Computed values

1. TaSSe [P6̄m2]: PBE+rVV10L (remark: doubtful) density of states within about 0.4 eV of the Fermi energy 0.637 states/eV per atom
2. YTaSiGe [Pmc2₁], superlattice period 1 + 1: PBE density of states within about 0.4 eV of the Fermi energy 0.349 states/eV per atom
3. Ti₂MoWSe₂S₂ [P3m1], superlattice period 1 + 1: PBEsol density of states within about 0.4 eV of the Fermi energy 0.686 states/eV per atom
4. MoAlN₂ [P3m1]: r²SCAN density of states within about 0.4 eV of the Fermi energy 0.607 states/eV per atom
5. Zr2Ta2C2PN [P4/mmm], 1 + 1 superlattice: LDA density of states within about 0.4 eV of the Fermi energy 0.355 states/eV per atom
6. PdAuSn₄Bi₄ [P222₁], superlattice period 2 + 2: r²SCAN density of states within about 0.4 eV of the Fermi energy 0.443 states/eV per atom
7. AlInGa₂N₂As₂ [Pmm2], superlattice period 1 + 1: PBE+D3 density of states within about 0.4 eV of the Fermi energy 0.133 states/eV per atom
8. ZrTiSe₄ [P3̄m1]: LDA density of states within about 0.4 eV of the Fermi energy 0.287 states/eV per atom, G_Hill 27.67 GPa, E_Hill 67.60 GPa, elastic stiffness coefficient c11 117.2 GPa, elastic stiffness coefficient c12 25.21 GPa, elastic stiffness coefficient c13 14.28 GPa
9. AgAu [P4/mmm], superlattice period 3 + 3: PBEsol density of states within about 0.4 eV of the Fermi energy 0.258 states/eV per atom, direction-averaged Drude plasma frequency 8.687 eV, basal-plane Drude plasma energy ħω_p 8.829 eV, ħω_p,c 8.396 eV, orientationally averaged ρλ figure of merit 8.691 10⁻¹⁶ Ω m², (ρλ)_ab 8.348 10⁻¹⁶ Ω m² [observed: Au0.5Ag0.5 (alloy, Fm-3m): plasma energy = 9.02 eV (film, Drude term of a Drude plus two-critical-point model)]
10. SnPtSSeTe₂ [P3m1], superlattice period 2 + 2: r²SCAN density of states within about 0.4 eV of the Fermi energy 0.335 states/eV per atom
11. Sn [P6₃/mmc]: MS2 (remark: doubtful) density of states within about 0.4 eV of the Fermi energy 0.580 states/eV per atom
12. HfSSe [P6₃mc]: PBEsol density of states within about 0.4 eV of the Fermi energy 0.219 states/eV per atom